DFT results

According to DFT-r2SCAN, V3S (P4_2/nbc) has a modulus of rigidity (G) of 101 GPa and an E of 263 GPa. At the DFT-r2SCAN level, a (105) slab of Nb3Al2 (I4/mmm) shows a work function φ of 4.43 eV. According to r²SCAN+rVV10, MgHg2Cd2Te5 (I-4m2) has a bulk modulus B_0 of 42 GPa. At the DFT-HSE06 level, P (C2/m) shows a calculated band-gap energy of 3.37 eV. Experiment gives P (black phosphorus (orthorhombic), Cmce) a band gap of 0.33 eV (4.4 K, scanning tunneling spectroscopy). At the DFT-r2SCAN level, Ba2P7Cl (P21/m) shows a bulk modulus B_0 of 30 GPa. At the DFT-r2SCAN level, Co3Ni (Pm-3m) shows a max. atomic moment of 1.99 μB, a saturation magnetization of 1.71 T, a modulus of the electron spin polarization P(E_F) of 67 % and an energy of the lowest non-ferromagnetic order relative to the ferromagnetic state of 172 meV per magnetic atom. At the DFT-r2SCAN level, a (100) slab of TiCrMn (Amm2) shows a surface energy γ of 2.58 J/m². According to DFT-r2SCAN, Sr2CdTeO6 (C2/m) has a mean atomic volume of 13.8 Å^3/atom. At the DFT-r2SCAN level, a (01-12) slab of Ti3ON (R3c) shows a surface energy γ of 2.00 J/m². At the r²SCAN+DMFT at 600 K, paramagnetic level, Ni2V2O7 (P2_1/c) shows a largest unscreened (instantaneous) local moment along one axis within DMFT of 1.89 μB, a largest long-lived local moment along one axis in paramagnetic DMFT of 1.83 μB and a paramagnetic bandgap E_g calculated with DMFT of 3.08 eV. At the DFT-r2SCAN level, the (110) surface of Ba3In2O6 (I4/mmm) shows a surface energy γ of 0.93 J/m². According to DFT-r2SCAN, Hf2Zr2O (P4/mmm) has a modulus of rigidity (G) of 77 GPa and an E of 195 GPa.